DFT results

| Crystal | Symmetry | System | measured | Functional | Remark | Result |
|---|---|---|---|---|---|---|
| GeSi3 | Pmm2 | at 2 GPa | - | DFT (LDA) | doubtful | average electron effective mass 0.33 m0 |
| Sn$_3$Sb$_2$ | Pn-3m, no. 224 | - | - | DFT-PBE | doubtful: the k-mesh, or the interpolation on it, may be too coarse | D(E) averaged from about 0.2 eV below to about 0.2 eV above E$_F$ 0.313 states/eV per atom |
| ZrHfO4 | P-4m2 | on the lattice of ZrTiO4 | - | PBEsol0 | - | calculated minimum direct energy gap 6.927 eV |
| langasite-type Ba$_3$Ga$_3$Si$_2$TaO$_{14}$ | - | - | - | DFT-PBEsol | - | directionally averaged hole effective mass (harmonic mean) 3.030 m0 |
| In$_4$PAs$_3$ | R3m, no. 160 | - | - | PET-OMAD-S (machine-learned potential) | - | C44 22.95 GPa |
| PdPtSi$_2$ | Pmc2$_1$, no. 26 | [010]–[100] shear strain: +1.5% | - | DFT-PBE | - | mean nearest-neighbour distance 2.446 Å; distance from silicon to the closest atom in its first coordination shell 2.428 Å; longest Si bond length in the first coordination shell 2.874 Å |
| CuNi$_2$Mn | Cmmm, no. 65 | - | - | MACE-MPA-0 (machine-learned potential) | not the ground state | G$_H$ 71.30 GPa; modulus of elasticity (Hill average) 184.8 GPa; ν$_{VRH}$ 0.296; aggregate compressional wave velocity V$_P$ 5.472 km s⁻¹; transverse elastic wave velocity in the polycrystal 2.947 km s⁻¹; Θ$_D$ (elastic) 428.7 K |
| Zn$_2$SSe | P3m1, no. 156 | (0001) plane strained biaxially by +1% | - | HSE06@PBE | - | calculated energy band gap 2.54 eV |
| GaNiK₂As₂ | Cmce | - | - | DFT-PBE | - | mean atomic volume 28.0 Å^3/atom |
| Si$_2$CGe | P3m1, no. 156 | (11-20) plane strained biaxially by -0.8% | - | GFN1-xTB (tight binding) | - | D(E) averaged from about 0.2 eV below to about 0.2 eV above E$_F$ 0.068 states/eV per atom; strain energy 1.653 meV per atom; mean biaxial stress (tension positive) -2.042 GPa |
| WMoSSe3 | P3m1 | - | - | rev-vdW-DF2 | - | lattice parameter a 3.269 Å; unit-cell edge length c 12.87 Å; density 7.653 g cm⁻³; mean nearest-neighbour distance 2.502 Å |
| ScSn3Ge4 | Pm-3m | - | - | DFT-PBE | - | ΔE$_f$ 0.04 eV atom⁻¹ |
| In3Al2P5 | R3m | - | - | DFT-PBE | - | lowest ω$_{opt}$(Γ) (< 0 if imaginary) 42.32 1/cm |
| Zn$_4$Hg$_4$S$_3$Te$_5$ | P3m1, no. 156 | +2.4% axial strain in the [1-100] direction | - | DFT-PBEsol | - | lattice parameter a 4.324 Å; unit-cell edge length c 28.12 Å; density 6.676 g cm⁻³; mean nearest-neighbour distance 2.556 Å; distance from mercury to the closest atom in its first coordination shell 2.518 Å; longest Hg bond length in the first coordination shell 2.805 Å |
| AlCo$_8$Ta$_3$ | R3m, no. 160 | - | - | TPSS | - | D(E) averaged from about 0.4 eV below to about 0.4 eV above E$_F$ 1.295 states/eV per atom; spin polarization near the Fermi level -26.13 %; largest local spin magnetic moment μ$_{spin}$ 0.544 μ_B |
| SnSi$_2$ | Imma, no. 74 | in the unit cell of GeSi$_2$ | - | GFN1-xTB (tight binding) | - | G$_H$ 21.03 GPa; modulus of elasticity (Hill average) 59.55 GPa |
| Hf3VN4 | Imm2 | - | - | DFT-PBE | doubtful: it includes the strain energy of another functional's geometry | ΔE$_f$ -1.63 eV atom⁻¹ |
| Mo$_3$Se$_4$Te$_2$ | P-3m1, no. 164 | - | - | rev-vdW-DF2 | - | mean atomic volume 22.0 Å^3/atom |
| cubic calcium fluoride | - | - | highest zone-centre phonon = 320 cm⁻¹ (fluorite, Raman spectroscopy) | DFT-PBEsol | without LO-TO splitting | ω$_{max}$(Γ) 320 1/cm |
| Ba3Zr2S7 | I4/mmm | -2.4% biaxial strain in the (001) plane | unstrained Ba3Zr2S7 (P42/mnm): band gap = 1.28 eV (single crystal, 295 K, photoluminescence peak) | HSEsol | - | calculated minimum direct energy gap 1.439 eV |
| HfNb2WN4 | Pmm2 | +1.5% biaxial strain in the (001) plane | - | DFT-PBEsol | - | mean atomic volume 10.7 Å^3/atom |
| ReMo$_2$WS$_8$ | Cm, no. 8 | -1.5% axial strain in the [010] direction | - | PBE+D3(BJ) | - | D(E) averaged from about 0.4 eV below to about 0.4 eV above E$_F$ 0.225 states/eV per atom; strain energy 2.425 meV per atom; uniaxial normal stress (compression negative) -3.004 GPa |
| Ge$_3$Si | P3m1, no. 156 | -1% axial strain in the [0001] direction | - | Tersoff (force field) | without LO-TO splitting | ω$_{max}$(Γ) 434 1/cm |
| Ta2W3 | C2/m | - | - | EAM (force field) | - | bulk modulus 258 GPa |